Calculated properties

Compound & Symmetry & System & Method & Remark & Result & experiment \\
\hline
rubidium strontium chloride RbSrCl₃ & P4/mbm & - & BEEF-vdW & doubtful & direction-averaged hole mass m_h (harmonic mean) 1.921 mₑ & - \\
TaCoGe & P42/mmc & - & HLE17 & - & mean density of states in a window of roughly ±0.4 eV centred on E_F 0.786 states/eV per atom & - \\
chromium nitride (CrN) & I4/mmm & -3% uniaxial strain along [100], other dimensions held & DFT-LDA & - & net magnetization 0.00 μB per atom & - \\
Ca1 Fe1 O6 Ra1 Sr1 & F-43m & - & OFR2 & - & mean density of states in a window of roughly ±0.2 eV centred on E_F 0.410 states/eV per atom; spin polarization near E_F -99.37 %; maximum atom-resolved spin moment 2.239 Bohr magnetons & - \\
Pt2In3 & P-3m1 & -4.5% uniaxial strain along [0001] & WC & - & mean density of states in a window of roughly ±0.2 eV centred on E_F 0.240 states/eV per atom & - \\
Hf1 S2 Te2 W1 & P3m1 & - & DFT-LDA & doubtful: it includes the strain energy of another functional's geometry & ΔE_f -0.70 eV/atom & - \\
Ta2VO6 & P42/mnm & +1% biaxial strain in the (100) plane & mBEEF & not the ground state & atomic volume 11.7 A^3/atom & unstrained Ta2VO6 (P42/mnm): volume = 11.05 Å³/atom (diffraction) \\
Ga5InN6 & P2/m & - & GGA-PBEsol & - & atomic volume 10.0 A^3/atom & - \\
Sc2Se2Te & Immm & -1% biaxial strain in the (001) plane & SCAN+rVV10 & - & atomic volume 26.4 A^3/atom & - \\
S5 Se1 V3 & P3m1 & - & HSE06+D3(BJ) & doubtful: it includes the strain energy of another functional's geometry & ΔE_f -1.06 eV/atom & - \\
hcp tantalum & - & - & GGA-PBEsol & doubtful & avg. Fermi velocity v_F 4.680 10⁵ m/s & - \\
magnesium mercury zinc sulfide MgHgZnS₃ & P3m1 & - & GW (G0W0 from PBE) & - & computed minimum direct band gap 1.579 eV & - \\
Mn2PdIn & F-43m & - & SevenNet-l3i5 (machine-learned potential) & - & shear modulus (VRH average) 19.20 GPa; E_Hill 54.40 GPa; elastic stiffness c11 109.5 GPa; elastic stiffness c12 109.0 GPa; elastic stiffness c44 62.66 GPa; ν_H 0.417 & - \\
ordered In₀.₈Al₀.₂As & Cm & - & HSE06 hybrid DFT & - & computed minimum direct band gap 0.842 eV & - \\
rubidium cobalt hydride Rb₃CoH₆ & Fm-3m & +2.4% biaxial strain in the (111) plane & r2SCAN meta-GGA & - & computed energy gap 2.45 eV & - \\
C5 Ge1 Si4 Sn2 & Pmm2 & at 5 GPa & r2SCAN meta-GGA & - & maximum first-shell bond length around germanium 2.426 Å; ΔV/V_0 -3.140 % & - \\
CoRu5Sn6 & C2/m & +2.4% biaxial strain in the (001) plane, other dimensions held & HSE06 hybrid DFT & doubtful: the cell isn't fully relaxed & computed energy gap 0.00 eV & - \\
chalcopyrite copper aluminum ditelluride & - & -2.25% uniaxial strain along [001], other dimensions held & PBEsol+D3 & - & direction-averaged hole mass m_h (harmonic mean) 0.257 mₑ & - \\
Cd1 S3 Se1 Zn3 & Pmm2 & - & TASK & - & computed energy gap 3.03 eV & - \\
potassium strontium antimonide KSrSb & P6₃/mmc & - & GGA-PBEsol & - & ΔE_f -0.79 eV/atom & - \\
Be1 Se1 Te1 Zn1 & R3m & - & GGA-PBEsol & - & lowest optical phonon frequency at Γ (imaginary shown as negative) 60.85 cm⁻¹ & - \\
RbKHgSb & P-6m2 & - & SevenNet-l3i5 (machine-learned potential) & - & ΔE_f -0.37 eV/atom & - \\
CH₃SiNO & Pnma & - & GGA-PBEsol & doubtful & effective mass of electrons 1.13 mₑ & - \\
Ag5 K7 O16 Sb4 & P2 & - & r2SCAN meta-GGA & - & density ρ 5.227 g/cm3; average nearest-neighbour interatomic distance 2.163 Å; a 7.496 Å; unit-cell edge length b 7.200 Å; c 9.161 Å; conventional unit cell angle β 91.09 ° & - \\
Cd4SnSe2Te3 & Imm2 & on the lattice of Pb4SnSe2Te3 & r2SCAN meta-GGA & - & mean density of states in a window of roughly ±0.2 eV centred on E_F 0.111 states/eV per atom & - \\
Ag1 As1 N1 P1 & P1 & - & r2SCAN meta-GGA & doubtful: the cells may differ in a second way, such as a distortion that only some of them made, so their differences needn't come from the stated change & ΔE vs. I212121 order 49.64 meV per atom & - \\
copper zinc aluminum telluride CuZn₂AlTe₄ & Fmm2 & - & GGA-PBEsol & - & atomic volume 27.3 A^3/atom & - \\
lanthanum iron gallium sulfide La₃FeGaS₇ & P6₃ & spins alternating (0001) planes & r2SCAN meta-GGA & - & net magnetization 0.00 μB per atom & - \\
C2 Ca1 Cd1 O6 & R-3 & - & r2SCAN+D3(BJ) & - & direction-averaged hole mass m_h (harmonic mean) 2.019 mₑ & - \\
Sc₄PtCu₂Ga intermetallic & R-3m & - & PET-OMat-S (machine-learned potential) & - & lowest optical phonon frequency at Γ (imaginary shown as negative) 57.04 cm⁻¹ & - \\
La₂Pt₃Zn₃ intermetallic & Amm2 & - & GGA-PBEsol & - & atomic volume 19.6 A^3/atom & - \\
epsilon-bismuth(III) oxide & - & +2% uniaxial strain along [100] & WC & - & computed minimum direct band gap 2.231 eV & unstrained Bi2O3 (β, tetragonal, P-421c): band gap = 2.58 eV \\